Computed values

Compound  Space group  Method  Bulk modulus B_0 [GPa]  lab value
CaTa2N4  C2/m, #12  r2SCAN  162  -
La2Lu(BO3)3  P2_1/c, #14  r2SCAN  103  -
BaIr2B2  Fddd  r2SCAN  164  -
Rh3B2  R-3c, #167  r2SCAN  246  -
beta-brass (CuZn)  Pm-3m, #221  r²SCAN+rVV10  142  bulk modulus 116.2 GPa (298 K, adiabatic)
LiNbO3-type MgTiO3  R3c  r2SCAN  176  MgTiO3 (R-3): bulk modulus 161 GPa (single crystal, high-pressure single-crystal X-ray diffraction)
NaCaTi2W2FeCo3As6  Pm, #6  r2SCAN  109  -
Re3TcRu2B9  P3m1  r2SCAN  338  -
zinc gallium oxide (ZnGa2O4)  R-3, #148  r2SCAN  134  ZnGa2O4 (spinel, Fd-3m): bulk modulus 233 GPa
Ti2SnO6  P321, #150  r2SCAN  219  -
Sc3As2S  Immm, #71  r²SCAN+rVV10  98  -
Cu2Sb-type MnFeAs  -  r2SCAN  97  -
CoCrB2O6  C2/c  r²SCAN+U  219  -
KCr7O12  R-3, #148  r2SCAN  220  -
LiSrAlSb2  P2/m, #10  r2SCAN  40  -
Na2ZnSnO4  I-4  r²SCAN+rVV10  57  -
K4Pd  Cmcm  r²SCAN+rVV10  5  -
Hf4CdGaC2  P-6m2, #187  PBEsol  138  -
Al2SeS2  P3m1  r²SCAN+rVV10  44  -
CaCoIr3Sn2Sb10  P1, #1  r2SCAN  100  -
La2NiBi6  P-4m2, #115  PBEsol  58  -
Tl2SiTe4  P2_1/c, #14  r²SCAN+rVV10  19  -
Ba2OI2  Ibam, #72  r²SCAN+rVV10  28  -
FeZr2(PO4)3  R-3c, #167  r²SCAN+U  107  -